Calculations on NbMoS4 (P2/m) (under 1 GPa) with GFN1-xTB (tight binding) yield a DOS within ~0.2 eV of EF of 0.747 states/eV per atom.

With GGA-PBE, we obtain for WTeO6 (P4/mmm) (remark: doubtful) a DOS within ~0.2 eV of EF of 0.077 states/eV per atom.

With GGA-PBEsol, we obtain for TiTa2Si6 (C222) a DOS within ~0.2 eV of EF of 0.235 states/eV per atom.

With rev-vdW-DF2, we obtain for η2-AlCu (C2/m) a DOS within ~0.2 eV of EF of 0.196 states/eV per atom.

With TPSS, we obtain for L12 LaSn3 (Pm-3m) a DOS within ~0.2 eV of EF of 0.591 states/eV per atom.

Calculations on B2 RuGa with GGA-PBE yield a DOS within ~0.2 eV of EF of 0.916 states/eV per atom and an average vF of 4.720 10⁵ m/s.

When unstrained CrAu4 (Au4X structure, I4/m) is measured, the ordered moment is 3.2 μB (for Cr, literature magnetic measurement). Calculations on CrAu4 (I4/m) (uniaxial [100] strain of +1%) with GGA-PBEsol yield a DOS within ~0.2 eV of EF of 0.518 states/eV per atom, a spin polarization near the Fermi level of 30.99 % and a maximum atom-resolved spin moment of 3.575 μB.

With GGA-PBEsol, we obtain for HfTiNO (R3m) a DOS within ~0.2 eV of EF of 0.417 states/eV per atom and an average vF of 5.503 10⁵ m/s.

With rev-vdW-DF2, we obtain for GaVGe2 (R3m) a DOS within ~0.2 eV of EF of 0.675 states/eV per atom and an average vF of 4.480 10⁵ m/s.

With r²SCAN, we obtain for TaMo7 (C2/m) (under 8 GPa) a DOS within ~0.2 eV of EF of 0.502 states/eV per atom.

With RPBE, we obtain for WAl3 (I4/mmm) a DOS within ~0.2 eV of EF of 0.676 states/eV per atom and an average vF of 3.771 10⁵ m/s.

With LDA, we obtain for Pb2Rh (I4/mcm) a DOS within ~0.2 eV of EF of 0.555 states/eV per atom.

With PBE+D3(BJ), we obtain for ordered ZrSe1.5Te0.5 (Cm) (under biaxial strain of +0.5% in the (100) plane) a DOS within ~0.2 eV of EF of 0.137 states/eV per atom, an elastic strain energy of 0.369 meV atom⁻¹ and a mean in-plane stress (negative in compression) of 0.523 GPa.

With GGA-PBEsol, we obtain for IrCu (R-3m) a DOS within ~0.2 eV of EF of 1.156 states/eV per atom and an average vF of 3.744 10⁵ m/s.

Calculations on Ga2CO (P3m1) with LDA yield a DOS within ~0.2 eV of EF of 0.131 states/eV per atom.

Calculations on Cd3In (Immm) (uniaxial [100] strain of +1.6%) with PBE+D3(BJ) yield a DOS within ~0.2 eV of EF of 0.356 states/eV per atom and a uniaxial stress σ (positive in tension) of 0.739 GPa.

Calculations on MoPdSi (F-43m) with GGA-PBEsol yield a DOS within ~0.2 eV of EF of 0.958 states/eV per atom, an average vF of 2.034 10⁵ m/s, a spin polarization near the Fermi level of 33.95 % and a maximum atom-resolved spin moment of 1.232 μB.

With LDA, we obtain for In3Te4 (R-3m) (under biaxial strain of +2.4% in the (0001) plane) a DOS within ~0.2 eV of EF of 0.288 states/eV per atom, an elastic strain energy of 8.325 meV atom⁻¹ and a mean in-plane stress (negative in compression) of 1.702 GPa.

Calculations on HfTiNb2N4 (P2/m) (uniaxial [001] strain of -1%) with GGA-PBEsol yield a DOS within ~0.2 eV of EF of 0.390 states/eV per atom, an elastic strain energy of 1.235 meV atom⁻¹ and a uniaxial stress σ (positive in tension) of -3.791 GPa.

Calculations on VMoNbO6 (Cm) with GGA-PBE (remark: doubtful) yield a DOS within ~0.2 eV of EF of 0.286 states/eV per atom and a spin polarization near the Fermi level of 94.42 %.

Calculations on NbMnB2 (Amm2) with GGA-PBEsol yield a DOS within ~0.2 eV of EF of 0.598 states/eV per atom, an average vF of 2.982 10⁵ m/s, a spin polarization near the Fermi level of 36.90 % and a maximum atom-resolved spin moment of 1.629 μB.

With vdW-DF-C09, we obtain for Rb2IrF6 (P-3m1) a DOS within ~0.2 eV of EF of 0.807 states/eV per atom, a spin polarization near the Fermi level of -98.42 % and a maximum atom-resolved spin moment of 0.651 μB.

With GGA-PBEsol, we obtain for Al3BP3Sb (P3m1) a DOS within ~0.2 eV of EF of 0.162 states/eV per atom.

Calculations on CsTlBr3 (Pm-3m) with GGA-PBEsol yield a DOS within ~0.2 eV of EF of 0.226 states/eV per atom.

With LDA, we obtain for NbTa2Ge2Si4 (C2) a DOS within ~0.2 eV of EF of 0.368 states/eV per atom.

With GGA-PBE, we obtain for Nb2CoCu (Pm) a DOS within ~0.2 eV of EF of 0.985 states/eV per atom and an average vF of 2.788 10⁵ m/s.

Calculations on TiCu (P-6m2) (at 2.5 GPa) with GGA-PBEsol yield a DOS within ~0.2 eV of EF of 1.035 states/eV per atom and an average vF of 3.008 10⁵ m/s.

With GGA-PBEsol, we obtain for NbNi4Sn (F-43m) a DOS within ~0.2 eV of EF of 0.835 states/eV per atom, a spin polarization near the Fermi level of -19.71 % and a maximum atom-resolved spin moment of 0.194 μB.

Calculations on a sheet of HfBiCl (both in-plane lattice constants changed by +3%) with PW91 yield a DOS within ~0.2 eV of EF of 0.610 states/eV per atom and a mean in-plane 2D stress (positive = tensile) of 2.526 N/m.

Calculations on Cr2Au (I4/mmm) (using the Cr2Tl cell parameters) with GGA-PBEsol yield a DOS within ~0.2 eV of EF of 1.324 states/eV per atom and an average vF of 2.561 10⁵ m/s.

With GGA-PBEsol, we obtain for Y2TlP3 (P-6m2) a DOS within ~0.2 eV of EF of 0.278 states/eV per atom.

Calculations on Sc6FeSb2 (P-62m) (under biaxial strain of -1% in the (0001) plane) with GGA-PBEsol yield a DOS within ~0.2 eV of EF of 0.947 states/eV per atom, an elastic strain energy of 2.005 meV atom⁻¹ and a mean in-plane stress (negative in compression) of -1.537 GPa.